Simulation summary

[r²SCAN] HgSe4Zn3 [Pmn21], (010) slab: IP = 5.82 eV
[r²SCAN] B20 iron monogermanide [P213], (100) slab: surface formation energy = 1.31 J/m2
[r²SCAN] Hf2Mn [Fd-3m]: rigidity modulus = 61 GPa, Young modulus = 152 GPa
[r²SCAN] Al4AuGe2Sr [P4/mmm]: D_calc = 5.33 g/cm³, energy relative to the most stable decomposition products = 52 meV per atom, E_coh per atom = 3.86 eV atom⁻¹, total DOS at the Fermi energy = 0.18 per eV per atom
[HSE06] powellite (calcium molybdenum oxide): theoretical E_gap = 4.85 eV [observed: band gap = 3.79 eV (tetragonal scheelite, powder, UV-vis diffuse reflectance)]
[r²SCAN+rVV10] Cu3GeTe4 [I-42m]: bulk elastic modulus = 61 GPa
[r²SCAN] C2NaNdO6 [Pmc21]: rigidity modulus = 23 GPa, Young modulus = 59 GPa
[r²SCAN] Sr2CdAs2 [Cmc21], (011) surface: surface formation energy = 0.72 J/m2
[r²SCAN] CaF6Zn2 [Pnma]: magnetization M = 0.00 Bohr magnetons per atom
[r²SCAN] Cu2La2Sn [Cmmm]: V/N = 24.3 Å^3/atom
[HSE06+D3] AlNO2Zn2 [Cmc21]: theoretical minimum direct band gap = 3.38 eV, D_calc = 5.09 g/cm³, energy relative to the most stable decomposition products = 45 meV per atom
[r²SCAN] O6Pb2SbTm [C2/c], (112) slab: surface formation energy = 1.06 J/m2
[r²SCAN] B2NiSc [Pnma]: ΔE_f = -0.64 eV atom⁻¹
[r²SCAN] C40 tantalum disilicide [P6422], (22-43) slab: surface formation energy = 2.23 J/m2
[r²SCAN] As24Co23MoRh24 [Pm]: V/N = 13.1 Å^3/atom
[HSE06] Sb2Te4Zn [R-3m]: theoretical E_gap = 0.16 eV
[the study of a defect (r²SCAN, against HSE06's band edges)] Ba5Ge2N6 [C2/c], As-for-Ge substitution (As_Ge): formation energy of the defect with the Fermi level at mid-gap, under growth conditions that favour it = 1.49 eV, defect formation energy E_f (most stable site, E_F at mid-gap, growth conditions favoring the defect) = 1.49 eV
[HSE06 with spin-orbit coupling where it matters, at 300 K] stannite CuGaS4Zn2: density of states effective mass of holes calculated with the HSE06 hybrid functional = 1.10 m_e
[r²SCAN+rVV10] AsPo2Ti2 [R-3m], (0001) slab: surface formation energy = 0.19 J/m2
[r²SCAN] Ge2MgO8Sr3 [C2/c], (001) slab (remark: may be polar): surface formation energy = 2.01 J/m2
[r²SCAN] C3MoTi3 [Cmcm], Be interstitial (Be_i): single-atom beryllium binding energy in the host = -1.40 eV, relaxation volume Ω_rel of an interstitial beryllium atom = 7.7 Å3, Be-induced change in net cell magnetic moment (one atom added) = 0.00 μB
[r²SCAN+rVV10] BiHoSe3 [Pnma]: ΔE_f = -1.29 eV atom⁻¹
[the study of adsorption in HSE06 (starting from r²SCAN's structures)] Co2NbTa3 [Fmm2], (131) slab (remark: on one of two sides that nearly tie): E_ad of H using HSE06 = -1.19 eV, CH3 adsorption energy (HSE06) = -0.28 eV, HSE06 adsorption energy difference E_ads(H) − E_ads(CH3) = -0.91 eV
[r²SCAN] Nb2AuAl3 [P63/mmc], (11-22) surface: surface formation energy = 2.10 J/m2